DFT-PBEsol predicts that trigonal BaIrRhO$_6$ (P312, no. 149) (pressure: 4 GPa) has a volume of 14.0 Å³ per atom. In the lab, YF3 (Pnma) shows a volume of 11.96 Å³/atom (diffraction). DFT-r2SCAN gives YF3 (Pmmn) a volume of 11.6 Å³ per atom. DFT-PBEsol predicts that cubic PbLa$_2$O$_4$ (Fd$\bar{3}$m, no. 227) has a volume of 19.3 Å³ per atom. MACE-MPA-0 (machine-learned potential) predicts that NaZrPO5 (C2/c) has a volume of 13.4 Å³ per atom. PET-MAD-S 1.6 (machine-learned potential) gives orthorhombic ScBi$_3$Se$_2$Te$_4$ (Imm2, no. 44) a volume of 31.3 Å³ per atom. PET-OMat-S (machine-learned potential) predicts that rhombohedral MnCo$_2$Al$_4$ (R$\bar{3}$m, no. 166) has a volume of 13.5 Å³ per atom. Experiment gives unstrained CsPbBr3 (Pnma) a volume of 39.83 Å³/atom (diffraction). DFT-r2SCAN predicts that tetragonal CsPbBr$_3$ (P4/mbm, no. 127) (ε_[001] = -1%, uniaxial) has a volume of 40.6 Å³ per atom. DFT-PBEsol predicts that tetragonal CsRbOsO$_4$ (I$\bar{4}$, no. 82) has a volume of 26.3 Å³ per atom. Measurements on C5H4O3 (P21/c) at ambient pressure find a volume of 9.97 Å³/atom (120 K, diffraction). MACE-MPA-0+D3(BJ) (machine-learned potential) predicts that C5H4O3 (P21/c) (at 4 GPa) has a volume of 8.8 Å³ per atom. PET-OMat-S (machine-learned potential) predicts that hexagonal YZnAl (P6$_3$/mmc, no. 194) has a volume of 20.7 Å³ per atom. DFT-r2SCAN predicts that orthorhombic Ta$_7$V (Pmmm, no. 47) (ε$_{biax}$ = +1.6% in the (100) plane) has a volume of 17.8 Å³ per atom. DFT-PBEsol predicts that TaCo3Al2 (P4/mmm) has a volume of 12.0 Å³ per atom. DFT-PBEsol predicts that cubic CsGaCl$_3$ (Pm$\bar{3}$m, no. 221) (Pm-3m starting model) has a volume of 26.4 Å³ per atom. PET-OMat-S (machine-learned potential) gives cubic Sc$_3$GeN (Pm$\bar{3}$m, no. 221) (pressure: 6 GPa) a volume of 15.9 Å³ per atom. As measured, unstrained CuWO4 (P-1) has a volume of 11.02 Å³/atom (diffraction). DFT-PBEsol predicts that triclinic CuWO4 (P-1) (+1.2% biaxial strain in the (001) plane) has a volume of 11.2 Å³ per atom. DFT-r2SCAN predicts that trigonal Au$_2$In$_2$Sb (P3m1, no. 156) has a volume of 24.5 Å³ per atom. DFT-HSE06 gives ZrSn (Cmcm) a volume of 22.8 Å³ per atom. rVV10 predicts that cubic SnTe$_2$ (Pa$\bar{3}$, no. 205) (input geometry: Pbca) has a volume of 37.5 Å³ per atom. DFT-r2SCAN gives Zr6AlSnC2 (Fm-3m) a volume of 18.7 Å³ per atom. MACE-MPA-0 (machine-learned potential) gives Ga2AlPTe3 (Cm) a volume of 28.7 Å³ per atom. DFT-PBEsol predicts that triclinic MoCo$_3$SiGe$_3$ (P1, no. 1) has a volume of 12.7 Å³ per atom. In the lab, unstrained Ti2N (P42/mnm) shows a volume of 12.37 Å³/atom (diffraction). GFN1-xTB (tight binding) predicts that epsilon-Ti2N (P42/mnm) (-4.5% uniaxial strain along [001]) has a volume of 12.2 Å³ per atom. DFT-PBEsol gives trigonal ordered Sr$_{0.5}$Ca$_{0.5}$AuGa (P$\bar{3}$m1, no. 164) (ε_[0001] = -3%, uniaxial) a volume of 22.0 Å³ per atom. DFT-PBEsol predicts that Bi2ScS4Cl (C2/m) has a volume of 22.2 Å³ per atom.